MACE-MPA-0 (machine-learned potential) gives Sc3Al2N5 (C2/m, #12) a bulk modulus of 216 GPa.
HSEsol gives Sb at the Si position (site 2 of 4) in Si6CGe5 (Pmm2, #25) (site fraction 1/12) (remark: doubtful) a net spin moment of the cell of 0.000 μB and a largest spin moment on one atom of 0.000 μB.
vdW-DF2 predicts that SeS(001) (P4/mmm, #123) (8.2 Å slab) (remark: doubtful: it includes the strain energy of another functional's geometry) has a surface energy of -0.03 J/m2.
PBE predicts that a neutral C interstitial in hexagonal Laves phase ZrAl2 (supercell of 36 atoms) has a largest shift of a host atom of 0.307 Å.
PBE gives W2Mo(10-10) (P-3m1, #164) (7.7 Å slab) a density of states within about 0.2 eV of the Fermi level of 0.887 states/eV per atom.
LDA predicts that a 2D form of AlIn5Te3Se3 (remark: doubtful) has an electron affinity of 4.45 eV.
HSE06@PBE gives a sheet of Ga4TeSe3 (P2/m) (2 layers) an electron affinity of 3.79 eV.
revPBE+D3(BJ) predicts that a sheet of beta-GaS (P63/mmc) (1 layer) has a hole mass (harmonic mean over directions) of 3.540 m_e.
PBEsol predicts that FeB-type TiB has a lattice constant a of 6.058 Å, a lattice constant b of 3.034 Å and a lattice constant c of 4.527 Å. Experimentally, it has a = 6.14, b = 3.06, c = 4.57 Å (polycrystal, Debye-Scherrer X-ray powder diffraction, on the paper's own axes).
PBE+D3(BJ) gives BiSb3Se2Te4 (Cm) a lowest optical phonon at the zone centre (negative if imaginary) of 41.73 cm⁻¹.
PET-OMAD-S (machine-learned potential) gives Pb2SSe (Pmn21, #31) (remark: doubtful) a bulk modulus of 50 GPa.
LDA predicts that a 2D form of As2Se3 (C2/m, #12) (1L) has an electron effective mass of 0.11 m_e.